Computed values

Task: estimate the r2SCAN result for B2Cu2SSe3 in P1.
Answer: lattice parameter a 6.012 Å, unit-cell edge length b 6.012 Å, c lattice constant 7.380 Å, crystal density 5.366 g/cm3 and average distance from each atom to its closest neighbor 2.091 Å

Task: estimate the DD-r2SCANH result for Al2C6Cl10N2S4 in P-1.
Answer: calculated direct band gap 2.525 eV

Task: estimate the r2SCAN result for AlCu2Ti in P63/mmc (-1.5% isotropic strain within the (0001) plane).
Answer: near-Fermi-level density of states (DOS, window half-width ≈ 0.2 eV) 0.422 states/eV per atom, E_strain 6.964 meV atom⁻¹ and ⟨σ∥⟩ (tension positive) -4.977 GPa

Q: What does PBEsol give for Bi6LaY5 in C2/m?
A: The volume per atom is 31 Å³/atom.

Task: estimate the LDA result for GaMnRh2 in Fm-3m (up-up-down-down spin configuration).
Answer: largest atomic spin magnetic moment 3.382 μB and relative total energy (ferromagnetic start = 0) 45.22 meV per Mn atom

In the lab, unstrained BiBr3 (C2/m) shows a volume of 36.37 Å³/atom (diffraction).
Task: estimate the PET-OMat-S+D3(BJ) (machine-learned potential) result for BiBr3 in P21/c (uniaxial [010] strain of -0.5%).
Answer: volume per atom 35 Å³/atom

Q: What does SG4 give for Sr2SH2 in P-3m1?
A: The minimum optical phonon frequency ω_min at the Γ point (imaginary modes negative) is 100.2 cm-1, the direction-averaged optical dielectric constant is 4.287, the absorption edge at α = 10 μm⁻¹ is 3.092 eV, the reflectance at 589 nm is 15.70 %, the n at 589 nm is 2.312 and the optical constant k at λ = 589 nm is 0.000.

Q: What does PBEsol give for CoCu3NiPt in P4mm?
A: The near-Fermi-level density of states (DOS, window half-width ≈ 0.2 eV) is 1.040 states/eV per atom, the near-EF spin polarization is -58.32 % and the largest atomic spin magnetic moment is 1.697 μB.

Q: What does PBEsol give for Co8Pt in I4/mmm (using the Co8Ni cell parameters)?
A: The stiffness matrix element C13 is 251.0 GPa, the stiffness matrix element C33 is 411.6 GPa, the stiffness matrix element C44 is 202.2 GPa, the largest atomic spin magnetic moment is 1.650 μB, the Poisson's ratio (Hill) is 0.303 and the polycrystalline longitudinal sound velocity is 6.480 km/s.

Task: estimate the PBEsol result for O8SiZr3 in I-42m.
Answer: conduction-band effective mass 1.39 m_e

Task: estimate the r2SCAN result for Al3Co2Hf3Rh in P-62m.
Answer: ΔHf -0.6 eV per atom

Task: estimate the r2SCAN result for Ba4Co4Ge3Si in I4mm (+0.5% isotropic strain within the (001) plane).
Answer: lattice parameter a 5.678 Å, c lattice constant 20.18 Å, crystal density 5.263 g/cm3, average distance from each atom to its closest neighbor 2.625 Å, minimum distance from Ge to its nearest neighbors 2.333 Å and longest Ge bond length in the first coordination shell 2.334 Å